Computed values

crystal	symmetry	system	theory	remark	result	experimental value
orthorhombic Cs₂ZnGe₃Se₈	P2₁2₁2₁	-	HSE06+D3	-	calculated band gap 2.3 eV	band gap 2.31 eV (orthorhombic)
rocksalt RbI	Fm-3m	-	HSEsol	-	elastic constant C33 27.7 GPa; elastic constant C44 3.0 GPa; elastic constant C66 3.0 GPa	C44 2.81 GPa (single crystal, 240 K)
monoclinic BaGa₂Si₂O₈	C2/c	-	PBE+D3	-	lattice constant a 13.549 Å; lattice constant b 13.306 Å; lattice constant c 8.758 Å; cell angle β 100.76 degrees	-
orthorhombic CsHoZnTe₃	Cmcm	-	optB86b-vdW	-	lattice constant a 4.364 Å; lattice constant b 16.694 Å; lattice constant c 11.552 Å	a = 4.376, b = 16.721, c = 11.582 Å (153 K, diffraction, on the paper's own axes)
chalcopyrite ZnGeP₂	-	-	BEEF-vdW	-	volume 21 Å³/atom	volume 20.05 Å³/atom (diffraction)
kalininite (ZnCr₂S₄)	-	-	vdW-DF2	-	bulk modulus 75 GPa	bulk modulus 96 GPa (300 K, synchrotron powder XRD in a diamond anvil cell with helium)
grossular (Ca₃Al₂Si₃O₁₂)	-	-	r2SCANh	-	volume 10 Å³/atom	volume 9.80 Å³/atom (293 K, diffraction)
rutile-type FeF₂	-	-	DFT (r2SCAN)	-	lattice constant a 4.652 Å; lattice constant c 3.331 Å	a = 4.694, c = 3.31 Å (rutile)
aragonite CaCO₃	-	-	PBE+D3	-	formation energy -2.3 eV/atom	formation enthalpy -1207 kJ/mol, or -2.502 eV/atom (BaCO3 type, 298 K)
rocksalt LaTe	-	-	PBEsol, Reuss's bound at 300 K, on the crystal relaxed again in that	-	bulk modulus 59 GPa	bulk modulus 60.6 GPa
tetragonal HfAu	P4/nmm	-	optB86b-vdW	-	formation energy -0.6 eV/atom	-
CdCl2-type NiI₂	-	-	B3LYP	it relaxed far from the starting structure; of the electrons alone, at long wavelengths	refractive index 1.93; birefringence 0.658	-
claudetite I (As₂O₃)	-	-	optB86b-vdW	-	lattice constant a 4.526 Å; lattice constant b 12.841 Å; lattice constant c 6.749 Å; cell angle β 127.15 degrees	a = 4.546, b = 13.001 Å (X-ray diffraction, on the paper's own axes)
CsOs2O6	Fd-3m	-	vdW-DF3-opt2	-	lattice constant a 10.178 Å	a = 10.149 Å (β-pyrochlore)
Zn2SiO4	R-3	-	rVV10	-	volume 13 Å³/atom	volume 12.42 Å³/atom (diffraction)
rhombohedral RbBO₂	R-3c	-	hybrid DFT (HSE06)	-	lattice constant a 13.177 Å; lattice constant c 7.912 Å	a = 13.157, c = 7.743 Å (293 K)
orthorhombic Gd₄GaSbS₉	Aea2	-	r2SCAN+D4	-	lattice constant a 13.555 Å; lattice constant b 13.914 Å; lattice constant c 14.134 Å	a = 13.573, b = 13.896, c = 14.098 Å (293 K, diffraction, on the paper's own axes)
1T-TiSe₂	P-3m1	-	MS2	-	calculated band gap 0.0 eV	band gap 0.07 eV
monoclinic KAsSe₂	Cc	-	hybrid DFT (HSE06)	-	calculated band gap 2.4 eV	-
cubic Eu₃S₄	I-43d	-	rVV10	-	calculated band gap 0.0 eV	optical gap 1.7 eV (Th3P4 type, optical absorption edge)
half-Heusler ZrCoSb	F-43m	-	RPBE	-	elastic constant C33 252 GPa; elastic constant C44 64.8 GPa; elastic constant C66 64.8 GPa	-
cubic Pd₃Pb	Pm-3m	-	BLYP	-	volume 19 Å³/atom	volume 16.16 Å³/atom (diffraction)
cubic CdTe	-	-	revPBE+D3	-	volume 34 Å³/atom	volume 34.01 Å³/atom (diffraction)
tetragonal KCuF₃	I4/mcm	-	DFT (PBE)	-	volume 14 Å³/atom	volume 13.49 Å³/atom (diffraction)
tetragonal Rh₂VSn	I4/mmm	-	revPBE	-	formation energy -0.4 eV/atom	-
huntite-type GdFe₃(BO₃)₄	-	on the r2SCAN+U structure	r2SCANh	-	calculated least direct gap 3.24 eV	-
monoclinic LiYbW₂O₈	P2/c	-	r2SCAN0	-	formation energy -2.7 eV/atom	-
cubic Tl₃TaS₄	I-43m	on the r2SCAN+rVV10 structure	PBEsol with its own U and V	-	calculated band gap 2.4 eV	band gap 2.6 eV
orthorhombic Tb₄GaSbS₉	Aea2	-	hybrid DFT (HSE06)	4f levels left out	calculated least direct gap 3.17 eV	band gap 2.44 eV (orthorhombic)
rhombohedral AsI₃	R-3	-	MS2	-	volume 42 Å³/atom	volume 40.19 Å³/atom (diffraction)
Ba3GeS5	Pnma	on the r2SCAN+rVV10 structure	G0W0 from r2SCAN	-	calculated band gap 3.8 eV	band gap 3.0 eV (orthorhombic, single crystal)
Sr2CaWO6	P21/c	-	rVV10	-	volume 14 Å³/atom	volume 13.84 Å³/atom (293 K, diffraction)